First-principles data

With LDA, we obtain for CsMgTlF4 [I4mm] a volume per atom of 16.1 A^3/atom.
With LDA, we obtain for BiInSb2Se6 [Cm] (remark: doubtful) a hole effective mass mh* harmonically averaged over directions of 0.658 mₑ.
Calculations on v_{Li}^× (next to 3 Li and 3 N) in Li6NCl3 [P-3m1] (40-atom supercell, referenced to the pure elements) with MACE-MPA-0 (machine-learned potential) yield a ΔEf of 0.88 eV.
Calculations on Mn2FeSn [Cmcm] with GGA-PBEsol yield a crystal density of 9.000 g/cm^3, a mean NN distance of 2.482 angstrom, a cell parameter a of 5.372 angstrom, a lattice parameter b of 9.276 angstrom, a lattice constant c of 4.212 angstrom and a mean bond length at the Mn site for 12-fold coordination of 2.636 angstrom.
With HSE06, we obtain for Ge_{Ti}^× (14-fold site) in Ti5Ge3 [Fmmm] (32-atom supercell, Ti-rich conditions) (remark: doubtful: it includes the strain energy of another functional's geometry) a ΔEf of 3.87 eV.
Calculations on Bi_{Si} in wurtz-stannite copper zinc silicon sulfide (substitution level 1/4) with r²SCAN yield a cell parameter a of 7.427 angstrom, a lattice parameter b of 6.496 angstrom, a lattice constant c of 6.198 angstrom, an average of the 4 shortest interatomic distances from the doping site of 2.604 angstrom and a relative variation of the volume per atom of 4.333 %.
Calculations on the (11-20) surface of BaLa2Co [R-3m] (8.1 Å film) with GGA-PBEsol yield a D(E) averaged from about 0.2 eV below to about 0.2 eV above EF of 1.415 states/eV per atom.
With GGA-PBEsol, we obtain for η-manganese(II) nitride [I4/mmm] (remark: not the ground state) a magnetization M of 1.30 μB/atom.
Calculations on Rh4Pt5Zn [P4/mmm] with WC yield a D(E) averaged from about 0.2 eV below to about 0.2 eV above EF of 1.486 states/eV per atom.
Calculations on orthorhombic antiperovskite Ba3SiO with r²SCAN yield a cell parameter a of 7.638 angstrom, a lattice parameter b of 10.75 angstrom and a lattice constant c of 7.534 angstrom. Experiment gives it a = 7.581, b = 10.706, c = 7.543 Å (orthorhombic inverse perovskite, ceramic, 300 K, powder XRD, on the paper's own axes).
Calculations on a (010) slab of TlF3 (thallium(III) fluoride) [Pnma] (t_film = 10.6 Å) with HSE06 yield a valence band maximum below the vacuum level of 11.04 eV.
Calculations on Au_{Cu}^× (next to 2 Ag, 3 Au, 2 Cu and 3 Sn) in AgAu3Cu2Sn2 [Pm] (32 atoms/cell) with HSEsol yield a D(E) averaged from about 0.4 eV below to about 0.4 eV above EF of 0.278 states/eV per atom.
With HSE06, we obtain for a K3NiO2(100) slab [P42/mnm] (t_film = 6.0 Å) (remark: doubtful: it includes the strain energy of another functional's geometry) a surface energy γ of 0.52 J/m².
With r²SCAN, we obtain for v_{Mn}^× (site 2 of 2) in Na2MnSiSe4 [P-4] (32-atom supercell, referenced to the pure elements) a ΔEf of 3.06 eV.
With LDA, we obtain for I_{Se} (site 2 of 4) in Ta2WSe4Te2 [P3m1] (substitution level 1/16) (remark: doubtful: the cells may differ in a second way, such as a distortion that only some of them made, so their differences needn't come from the stated change) a D(E) averaged from about 0.4 eV below to about 0.4 eV above EF of 0.467 states/eV per atom.
With r²SCAN, we obtain for I_{Se} (site 2 of 7) in V2Pt2SSe7 [Pm] (substitution level 1/14) a spin polarisation of the electronic states near the Fermi level of 55.97 %, a net magnetic moment of the simulation cell (spin only) of 4.998 μB and a largest atomic spin magnetic moment of 1.466 μB.
With GGA-PBEsol, we obtain for Au substituting for Cu (4-fold site) in MgCu5O8 [I-4m2] (1 in 10) (remark: not the ground state) a D(E) averaged from about 0.4 eV below to about 0.4 eV above EF of 0.686 states/eV per atom, a spin polarisation of the electronic states near the Fermi level of 26.78 %, a net magnetic moment of the simulation cell (spin only) of 11.4 μB and a largest atomic spin magnetic moment of 0.704 μB.
Calculations on I substituting for Cl (site 2 of 2) in InClBr2 [P1] (1 in 8) with LDA (remark: doubtful: it includes the strain energy of another functional's geometry) yield a ΔE_sub of 0.65 eV.
With MS-PBEl, we obtain for BaPtZn3 [Cmc21] a D(E) averaged from about 0.2 eV below to about 0.2 eV above EF of 0.512 states/eV per atom.
With vdW-DF2, we obtain for Mg3Ir2CdSi2 [Cm] a calculated VBM–CBM gap of 0.00 eV.
Calculations on a Sc3ZnAl2(110) slab [P4/mmm] (t_film = 4.6 Å) with vdW-DF3-opt2 (remark: doubtful: it includes the strain energy of another functional's geometry) yield a surface energy γ of 1.48 J/m².
With HSE06, we obtain for Ga_{Ti} in Ti2Ag [I4/mmm] (substitution level 1/18) a D(E) averaged from about 0.4 eV below to about 0.4 eV above EF of 0.430 states/eV per atom.
Calculations on a Ti2W(110) slab [I4/mmm] (t_film = 11.3 Å) with r²SCAN yield a WF of 4.61 eV.
With GGA-PBEsol, we obtain for Ta3W5 [P4/mmm] a formation energy per atom of -0.11 eV per atom.